Benchmark for Dy2Co7B3 (P6/mmm)

Lattice constant a: experiment: 5.049 Å (298 K); 5.04 Å (diffraction) | calculated: PBE 5.018 Å
Lattice constant c: experiment: 12.84 Å (298 K); 12.796 Å (diffraction) | calculated: PBE 12.74 Å
Volume: experiment: 11.73 Å³/atom (diffraction) | calculated: r2SCAN 11.44 Å³/atom; PBE 11.57 Å³/atom